How well do first-principles methods describe TmAu2 (I4/mmm)?

Volume: lab: 19.69 Å³/atom (diffraction) | calculated: MS2 19.44 Å³/atom; PET-OMat (a learned potential that was trained on PBE), at its own relaxed structure and not DFT's 20.51 Å³/atom; vdW-DF-cx 19.61 Å³/atom; HSE06+D3 19.02 Å³/atom; PBE0 20.09 Å³/atom; DFT (PBEsol) 19.49 Å³/atom; r2SCAN meta-GGA 20 Å³/atom; vdW-DF3-opt2 19.93 Å³/atom; HSE06 hybrid DFT 20.09 Å³/atom; SCAN 19.54 Å³/atom; DFT-LDA 18.87 Å³/atom; HSEsol 19.43 Å³/atom; B3LYP 21.18 Å³/atom; DFT (PBE) 20.53 Å³/atom
Lattice constant a: lab: 3.648 Å (MoSi2 type); 3.644 Å (diffraction) | calculated: BLYP 3.795 Å; PBE0 3.671 Å; SCAN 3.644 Å; DFT (PBEsol) 3.635 Å; r2SCAN meta-GGA 3.67 Å; DFT (PBE) 3.702 Å; vdW-DF3-opt2 3.663 Å; DFT-LDA 3.596 Å; revPBE+D3 3.624 Å; revPBE 3.731 Å; HSE06 hybrid DFT 3.672 Å; rev-vdW-DF2 3.669 Å; PBE+D3 3.645 Å; AM05 3.631 Å
Lattice constant c: lab: 8.9 Å (MoSi2 type) | calculated: SCAN 8.828 Å; DFT (PBE) 8.988 Å; BEEF-vdW 9.091 Å; AM05 8.854 Å; r2SCAN0 8.899 Å; PBE0 8.945 Å; DFT-LDA 8.758 Å; HSE06 hybrid DFT 8.944 Å; optB86b-vdW 8.92 Å; rev-vdW-DF2 8.925 Å; r2SCAN meta-GGA 8.91 Å; PBE+D3 8.905 Å; HSEsol 8.852 Å; r2SCANh 8.903 Å